First-principles data

According to GGA-PBEsol, FeSe (P6₃/mmc) (uniaxial strain ∥ [11̄00]: -1.5%) has an atomic volume of 15 Å3/atom. When unstrained FeSe (P63/mmc) is measured, the volume is 17.02 Å³/atom (diffraction). At the vdW-DF level, LaLuTa₂S₈ (Cm) (at the lattice parameters of LaScTa₂S₈) shows a calculated smallest direct gap of 1.011 eV. At the BLYP level, L10 FeNi (P4/mmm) shows a near-Fermi-level density of states (DOS, window half-width ≈ 0.2 eV) of 0.605 states/eV per atom, a Fermi velocity averaged over the Fermi surface of 4.729 10⁵ m/s, a spin polarisation near the Fermi level of -39.07 % and a maximum local spin moment of 2.583 Bohr magnetons. Measurements on Fe0.5Ni0.5 (alloy, Fm-3m) find an ordered moment of 2.54 μB (single crystal, for Fe, 300 K, disordered, neutron scattering). At the GGA-PBE level, Ge3Si3N8 (R3) (-0.8% biaxial strain in the (10-10) plane) shows a calculated smallest direct gap of 3.252 eV. According to GGA-PBEsol, Li₂TaNbO₆ (R3) (+2.25% (101̄0) biaxial strain, out-of-plane dimension fixed) (remark: doubtful) has a directionally averaged hole effective mass (harmonic mean) of 1.880 m₀. At the r²SCAN+rVV10 level, Fe2SeTe (P4mm) (-1.2% biaxial strain in the (001) plane) shows a magnetic moment of 1.2 μB per atom. According to GGA-PBE, VPt₂Si₂Ge (Fmmm) has a unit-cell parameter a of 5.714 Å, a cell length b of 5.747 Å and a unit cell dimension c of 25.20 Å. At the vdW-DF-cx level, ordered Si₀.₅Ge₂.₅N₄ (Pm) (+1.5% [010]/[001] shear strain) shows an electron band mass of 0.30 m₀. According to RPBE, Sc₂O₂Te (I4/mmm) has an E_f of -2.6 eV atom⁻¹. At the PBE0@PBE level, Te₂As₂S (C2/m) (+1.2% isotropic strain within the (100) plane) (remark: doubtful: the step to a band edge, which was taken from another method's bands, may not hold here) shows a calculated energy gap of 1.1 eV. At the PET-MAD-S 1.6 (machine-learned potential) level, HfZrTiN₃ (P3m1) (-2.4% isotropic strain within the (0001) plane) shows an atomic volume of 11 Å3/atom. At the GGA-PBEsol level, IrPt₃Si₄ (Pm) (uniaxial strain ∥ [001]: -1%) shows a calculated energy gap of 0.0 eV. At the GGA-PBE level, Hf5Al2C3 (R-3m) (-3.6% biaxial strain in the (0001) plane) shows a total energy per atom referenced to zero strain of 49.51 meV/atom and a mean biaxial stress (tension positive) of -14.51 GPa. At the PET-OMat-S (machine-learned potential) level, TaNbTiN₃ (P6̄m2) (uniaxial strain ∥ [112̄0]: +1%) shows an atomic volume of 10 Å3/atom. At the GGA-PBEsol level, TiCrN₂ (P3̄m1) (-0.5% isotropic strain within the (0001) plane) shows a magnetic moment of 0.5 μB per atom. At the DFT-LDA level, GaSb₂P₂As (P3m1) shows an atomic volume of 26 Å3/atom. According to HSE06@PBE, Si2SnGeO8 (Cmm2) has a calculated energy gap of 4.4 eV. At the GGA-PBE level, ScMn₂SbO₆ (Fm3̄m) (remark: not the ground state) shows an E_f of -1.5 eV atom⁻¹. At the GGA-PBE level, IrCo₃Si₈ (Cmmm) shows a near-Fermi-level density of states (DOS, window half-width ≈ 0.4 eV) of 0.319 states/eV per atom. At the PW91 level, SrLaInO₄ (I4mm) shows a directionally averaged hole effective mass (harmonic mean) of 0.726 m₀. At the optB86b-vdW level, W₄As₃Te₂Br₃ (Pm) shows a near-Fermi-level density of states (DOS, window half-width ≈ 0.4 eV) of 0.508 states/eV per atom. According to PBE+D3(BJ), InGa₃SeS₃ (P3m1) has an E_f of -0.6 eV atom⁻¹. At the GGA-PBEsol level, M'-YTaO₄ (P2/c) (-2.25% (001) biaxial strain, out-of-plane dimension fixed) shows a directionally averaged hole effective mass (harmonic mean) of 1.820 m₀ and a mean biaxial stress (tension positive) of -9.094 GPa. According to r2SCAN meta-GGA, CoAgAl2 (P4/mmm) has a near-Fermi-level density of states (DOS, window half-width ≈ 0.2 eV) of 0.227 states/eV per atom, a Fermi velocity averaged over the Fermi surface of 8.937 10⁵ m/s, a spin polarisation near the Fermi level of 21.62 % and a maximum local spin moment of 0.731 Bohr magnetons.